Mg4RhAu in P4/mmm by hybrid DFT (HSE06) -> volume 17.8 Å³/atom
ZnLaLuSiO6 in R3 by optB86b-vdW -> volume 11.0 Å³/atom
Ga2BiSbO8 in Cmmm by hybrid DFT (HSE06) -> volume 11.2 Å³/atom
Y$_2$MnRe$_3$Al$_4$C$_2$ in Fmmm by r²SCAN+rVV10 -> volume 15.6 Å³/atom
SrPbF6 in R-3 by DFT (PBEsol) -> volume 13.6 Å³/atom; vs measured: SrPbF6 (P42/mmc): volume = 15.20 Å³/atom (diffraction)
Mo$_2$Rh$_3$Ag$_3$ in Amm2 by r²SCAN+SOC -> volume 15.4 Å³/atom
IrRh4Al5 in P4/m by DFT (PBEsol) -> volume 13.2 Å³/atom
NiAs-type niobium(II) sulfide, -2% uniaxial strain along [1-100] by hybrid DFT (HSE06) -> volume 15.1 Å³/atom; vs measured: unstrained NbS (P63/mmc): volume = 15.42 Å³/atom (diffraction)
In2SnSTe2 in P3m1 by AM05 -> volume 27.7 Å³/atom
Cu2Te2S in C2/m, +3% biaxial strain in the (001) plane by hybrid DFT (HSE06) -> volume 23.3 Å³/atom
LaRhAsO in P4/nmm by DFT-LDA -> volume 17.2 Å³/atom
Au$_3$BiSe$_4$ in I$\bar{4}$2m by DFT (r2SCAN) -> volume 27.7 Å³/atom